Simulation summary

formula, space group, system, method, remark, result, experiment
Ti substituting for Si at the asymmetric 82° grain boundary (-1 3 -2)/(-1 0 1) in C54 TiSi2, -, "lowest arrangement found, 2.48 antisite atoms per nm², with a the shortest axis and c the longest", r2SCAN, not checked against measurements, mean segregation energy E_seg per antisite atom referenced to a substitutional site in bulk TiSi2 (negative = favorable) -1.84 eV, -
"α-Al2O3(0001), hydroxylated, 15.3 bridging OH groups/nm²", -, "reaction O-H* + RuCp2 → O-Ru(C5H5)* + CpH (first ligand exchange), 1.37 nm² supercell", ωB97M-V//r²SCAN+rVV10, r2SCAN+rVV10 missed its lab check on barriers; a lower path may exist; includes a rearrangement after desorption, overall energy barrier including desorption (largest rise from any state to a later one) 3.78 eV, -
L10 PtZn, P4/mmm, -, rev-vdW-DF2, -, V/N 14.4 Å^3/atom, volume = 14.40 Å³/atom (diffraction)
gas-phase dissociation Hf(NMe2)2(NEtMe) → Hf(NMe2)2 + NEtMe, -, -, PBE0-D3(BJ)//ωB97X-D3(BJ), not checked against measurements, bond cleavage energy at 0 K 3.73 eV, -
Si-terminated TiSi(210) slab with NH2 adsorbed (bulk axes b < c < a), -, -, rev-vdW-DF2, this method missed its lab check, E_form using NH3 gas and H2 gas as references -0.73 eV, -
amorphous phase of In-Ga-Zn-O with 1:1:2 cation stoichiometry, -, "Ga atom (bonded to 4 O at 1.82 to 1.86 Å), quenched structure 5, no defects", r²SCAN with semicore states, such values missed their lab check; a learned potential made the glass, ⁷¹Ga NMR quadrupolar coupling parameter C_Q 11.5 MHz, -
"Si3Ge:Sn (P-4m2, [Sn] = 1.9×10²⁰ cm⁻³, 1.56% of Ge sites)", -, "ordered alloy phase, periodic dopants in the neutral charge state, undoped r2SCAN lattice vectors, spin-orbit effects omitted", TASK on r²SCAN geometries, not checked against measurements, energy of the conduction valley at 0.33 of the way from Γ to Z relative to the band edge (undoped host) 0.254 eV; change on doping in the energy of the conduction valley at 0.33 of the way from Γ to Z relative to the band edge 0.002 eV, -
InGaZnO4 in the R3m structure with 25% Lu occupancy of the Zn positions (dopant density 3.1×10²¹ cm⁻³), -, "Ga and Zn on separate crystal planes, periodically arranged neutral dopants, cell fixed to the undoped r2SCAN one, spin-orbit interaction omitted", r2SCAN, not checked against measurements; the valence band edge is ill-defined, energy shift upon doping of the lowest component of the split valence band maximum -0.999 eV; weight of the lowest split VBM level in the spectral function 8 %; ΔE on doping of the 2nd-lowest split VBM level -0.886 eV; weight of the second-lowest split VBM level in the spectral function 21 %; shift on doping of the third-lowest level into which the valence band edge splits -0.459 eV; spectral weight of the third-lowest level into which the valence band edge splits 45 %, -
pair of neutral S and Te atoms in vacuum, -, "lowest electronic state found, unrestricted calculation", scalar-relativistic r²SCAN, -, ⟨S²⟩ value at R = 0.25 Å 0.00; ⟨S²⟩ value at R = 0.3 Å 2.00; ⟨S²⟩ value at R = 0.35 Å 0.63; ⟨S²⟩ value at R = 0.45 Å 2.00; ⟨S²⟩ value at R = 0.5 Å 6.01; ⟨S²⟩ value at R = 0.6 Å 2.01, -
amorphous InGaZnO4 (cooled at 3 K/ps), -, "13 O atoms (those within 4 Å of the defect) at an O vacancy (charge 0; the missing O was bonded to 1 In, 1 Ga and 1 Zn; nearest metals In at 1.7 Å, Zn at 2.0 Å, Ga at 2.1 Å, Zn at 2.8 Å and Ga at 3.1 Å)", r2SCAN, not checked against measurements; a learned potential made the glass; it may ionize in a larger cell, initial-state contribution to the mean oxygen 1s binding-energy shift from the same atoms in the absence of the defect -0.06 eV, -
splitting of SiF3–CH3 (a cluster mimicking low-k organosilica) at the Si–C bond by HF2⁻ under aqueous conditions, -, "extra explicit waters: 4, etchant: 1 M, mechanism: associative", LC-ωPBE-D3(BJ)/SMD//B3LYP-D4, this method missed its lab check, "overall free-energy barrier ΔG‡ (25 °C, largest climb from the reactants or any earlier minimum) 116.1 kJ/mol; log10(k_Eyring/s⁻¹) per bond at 25 °C with 1 mol/L etchant -7.6", -
elementary step CpH* → (Cp)* + H* on the Al termination of RuAl(100), -, -, rev-vdW-DF2, not checked against measurements, ΔEr (each adsorbed species calculated separately) 0.05 eV, -
the reaction AlH(N(CH3)2)2* → Al(N(CH3)2)2* + H* on Al/Ni-terminated NiAl(110), -, -, r²SCAN+rVV10//rev-vdW-DF2, the same calculation in rev-vdW-DF2 missed its lab check, activation barrier relative to the adsorbed reactant 0.20 eV; saddle-point energy with respect to the gaseous reactant -2.86 eV, -
"bare CoSi2(111), ending in a Si-Co-Si trilayer", -, "I atom (bonded to Si, and to Co of the surface) of intact adsorbed SiH2I2, coverage 0.91 per nm²", r²SCAN on r²SCAN+rVV10 geometries, "at best metastable, as a reacted form is lower", net Bader charge of the iodine atom in the ground state -0.36 e; q_Bader(I) with the core hole (hole charge included) -0.01 e; Bader electrons gained by the adsorbate upon core-hole creation (overestimates the charge transfer) 0.70, -
gas-phase dissociative ionization e⁻ + BMe2F → BMeF⁺ + CH3 + 2 e⁻, -, -, ωB97M-V//ωB97X-D3(BJ), not checked against measurements, thermochemical threshold Eth(0 K) 11.37 eV, -
pair of neutral Zn and Au atoms in vacuum, -, "head-on impact, CM-frame energies, lowest electronic state obtained", scalar-relativistic ωB97M-V, not checked against measurements, distance of closest approach at 1 eV 1.958 Å; distance of closest approach at 3 eV 1.833 Å; distance of closest approach at 10 eV 1.629 Å; distance of closest approach at 30 eV 1.405 Å; distance of closest approach at 100 eV 1.140 Å; distance of closest approach at 300 eV 0.898 Å, -